First-principles data

Ti in P6/mmm by GFN1-xTB (tight binding) => VRH shear modulus G 40.62 GPa, isotropic Young's modulus in the Voigt–Reuss–Hill (VRH) scheme 111.3 GPa, second-order elastic constant C11 235.3 GPa, second-order elastic constant C12 130.8 GPa, second-order elastic constant C13 78.25 GPa, second-order elastic constant C33 241.5 GPa [measured: shear modulus 60 GPa (polycrystal, resonant ultrasound), Young's modulus 152 GPa (polycrystal, resonant ultrasound), C11 178.9 GPa (300 K, measured polycrystal stiffness), C12 90.2 GPa (300 K, measured polycrystal stiffness), C13 60.8 GPa (300 K, measured polycrystal stiffness), C33 228.4 GPa (300 K, measured polycrystal stiffness)]
sodium cadmium selenide (Na2CdSe2) in #72 by PET-OMat-S+D3(BJ) (machine-learned potential) => VRH shear modulus G 11.37 GPa, isotropic Young's modulus in the Voigt–Reuss–Hill (VRH) scheme 29.91 GPa, Poisson's ratio (Hill) 0.315, polycrystalline longitudinal sound velocity 3.181 km s⁻¹, transverse elastic wave velocity in the polycrystal 1.654 km s⁻¹, elastic-constant Debye temperature TD 187.8 K
ZnTa2O6 in P42/mnm by SevenNet-l3i5 (machine-learned potential) => VRH shear modulus G 76.21 GPa, isotropic Young's modulus in the Voigt–Reuss–Hill (VRH) scheme 200.8 GPa, second-order elastic constant C11 235.3 GPa, second-order elastic constant C12 152.4 GPa, second-order elastic constant C13 138.0 GPa, second-order elastic constant C33 337.8 GPa
potassium tantalum niobium sulfide (K2TaNbS6) in #123 by SevenNet-l3i5 (machine-learned potential) => VRH shear modulus G 31.85 GPa, isotropic Young's modulus in the Voigt–Reuss–Hill (VRH) scheme 83.74 GPa, second-order elastic constant C11 148.1 GPa, second-order elastic constant C12 39.14 GPa, second-order elastic constant C13 38.83 GPa, second-order elastic constant C33 147.6 GPa